First-principles data

## Ca3Cd6BiSb2 (space group C2/m)
HISS results
theoretical energy band gap: 0.00 eV

## Nb3Mo3IrAl (space group R3)
HSE06 results
theoretical energy band gap: 0.00 eV

## Sr4AsI5 (space group C2/m)
DSH results
theoretical energy band gap: 3.61 eV

## Ta2NbWGe2Si6 (space group I4mm)
HSE06 results
theoretical energy band gap: 0.00 eV

## HfAuLi2 (space group F-43m)
HSE06 results
theoretical energy band gap: 0.00 eV

## AlBP2 (space group Pmn2_1), uniaxial strain ∥ [100]: +2.25%, transverse dimensions constant
GLLB-SC results
theoretical energy band gap: 1.17 eV

## SrCo2In2 (space group I4/mmm), using the SrIr2In2 cell parameters
HSE06 results
theoretical energy band gap: 0.00 eV

## Ga5B3As8 (space group R3m)
HSE06 results
theoretical energy band gap: 0.87 eV

## LaInOSe2 (space group Aem2)
DSH results
theoretical energy band gap: 2.15 eV

## ScHfTi2C4 (space group P2/m)
HSE06 results
theoretical energy band gap: 0.00 eV

## Cu7In (space group Fm-3m)
mBEEF results
theoretical energy band gap: 0.00 eV

## BaMgHg2Al2 (space group P-3m1)
PBEsol results
theoretical energy band gap: 0.00 eV

## MgCu2SiSe4 (space group Pmn2_1)
HSE06 results
theoretical energy band gap: 2.13 eV

## ScZr2Ga6 (space group P6/mmm)
LAK results
theoretical energy band gap: 0.00 eV

## WRu3 (space group Pmmn)
HISS+SOC results
theoretical energy band gap: 0.00 eV

## Zn5SeTe4 (space group I-4m2)
HSE06 results
theoretical energy band gap: 2.09 eV

## ZrS2 (space group Fd-3m)
DD-r2SCANH results
theoretical energy band gap: 1.44 eV
experiment: ZrS2 (P-3m1): band gap = 1.78 eV (single crystal, optical absorption)

## Zr3SeS5 (space group R3)
DD-RSH-CAM results
theoretical energy band gap: 1.88 eV

## AsP3O4F4 (space group P1)
TASK results
theoretical energy band gap: 5.03 eV

## epsilon-InSe
HSE06+D3 results
theoretical energy band gap: 1.22 eV
experiment: band gap = 1.31 eV (4 K, near-band-edge photoluminescence peak)

## Ta5Rh (space group P4/mmm)
HSE12 results
theoretical energy band gap: 0.00 eV

## YCuOSe (space group P4/nmm)
N12 results
theoretical energy band gap: 1.43 eV
experiment: optical gap = 2.58 eV (polycrystal, bulk sample)

## In2Ga2SSe3 (space group Pm), (001) plane strained biaxially by -3%, remaining dimensions unchanged
HLE17 results
theoretical energy band gap: 1.66 eV

## Cd4Zn4S7Se (space group P3m1), using the Mg4Zn4S7Se cell parameters
HSE06 results
theoretical energy band gap: 1.93 eV